DFT results

Within r²SCAN+rVV10, the molybdenum platinum silicide MoPt2Si3 (Pmc2_1) is found to have an electronic DOS in a window of about ±0.4 eV centered on the Fermi energy of 0.203 states/eV per atom.

A neutral Si-on-Cr antisite in high-temperature clinopyroxene CrLiO6Si2 (pure-element reservoirs, 40-atom supercell) was studied in PBE, where its defect formation enthalpy ΔH_f equals 0.40 eV.

Within PBE+D3(BJ), a sheet of cadmium tin sulfide CdSnS3 (R3m) (1-layer) is found to have a mean nearest-neighbour distance of 2.560 Å, a height difference Δz between the highest and lowest atoms of 6.222 Å and a cell parameter a of 3.821 Å.

Within PBE, a (001)-oriented surface of B1 HfN (film thickness 11.3 Å) is found to have a surface energy of 1.42 J/m2.

ordered Al0.5In0.5Sb0.75As0.25 (Cmm2) was studied in PBE, where its shear modulus (VRH average) equals 25.11 GPa, its polycrystalline Young's modulus (Hill) equals 63.25 GPa, its formation energy referenced to the P-43m phases of In4Sb3As and Al4Sb3As equals 13.38 meV atom⁻¹, its ν_H equals 0.260, its empirically estimated Vickers hardness equals 3.791 GPa and its speed of sound (longitudinal, polycrystalline) equals 4.034 km s⁻¹.

Within AM05, a (11-20)-oriented surface of ordered GaAs0.8Sb0.2 (R3m) (film thickness 6.2 Å) (remark: doubtful: it includes the strain energy of another functional's geometry) is found to have a surface energy of 0.61 J/m2.

A neutral Se vacancy in Pb2SSe (Pmmm) (under +0.75% of biaxial strain in the (100) plane ({110} on the underlying cubic axes), 32-atom cell, from the pure elements) was studied in PBEsol, where its defect formation enthalpy ΔH_f equals 2.07 eV.

Within SCAN, a (111)-oriented surface of cubic Br6K2Pt (Fm-3m) (film thickness 11.5 Å) is found to have an EA of 4.87 eV.

Within LDA, the (001) surface of ReSTe (F-43m) (5.1 Å film) is found to have a work function φ of 4.87 eV.

Within revTPSS, Sc2GaN3 (Immm) (remark: doubtful: it includes the strain energy of another functional's geometry) is found to have an E_f of -1.32 eV atom⁻¹.

W5Mo2 (C2/m) was studied in PBE, where its cell volume per atom equals 16.0 Å³/atom.

A neutral vacancy on the Rb sublattice (8-fold site) in rubidium hafnium oxide Rb2Hf2O5 (P4/mmm) (pure-element reservoirs, 36-atom supercell) was studied in PBEsol (remark: doubtful: it includes the strain energy of another functional's geometry), where its defect formation enthalpy ΔH_f equals 3.49 eV.

Ge3N4 (I-43d) was studied in PBEsol, where its shear modulus (VRH average) equals 99.95 GPa, its polycrystalline Young's modulus (Hill) equals 254.8 GPa, its C11 equals 261.1 GPa, its C12 equals 151.9 GPa, its C44 equals 149.8 GPa and its ν_H equals 0.275. In the lab, Ge3N4 (Fd-3m) shows a shear modulus of 188 GPa (laser ultrasonics).

A (111)-oriented surface of C (Fd-3m) (8.2 Å film with H-terminated surfaces) was studied in optB88-vdW (remark: doubtful: it includes the strain energy of another functional's geometry), where its surface formation energy with respect to the bulk and H2 molecules equals -0.645 J/m2.

Within r²SCAN+rVV10, a sheet of BP (Fmm2) (5-layer stack) is found to have a VBM depth below vacuum of 5.37 eV.

A (110)-oriented surface of CO4Si (C222_1) (film thickness 4.4 Å) was studied in MACE-MPA-0 (machine-learned potential), where its surface energy equals 0.57 J/m2.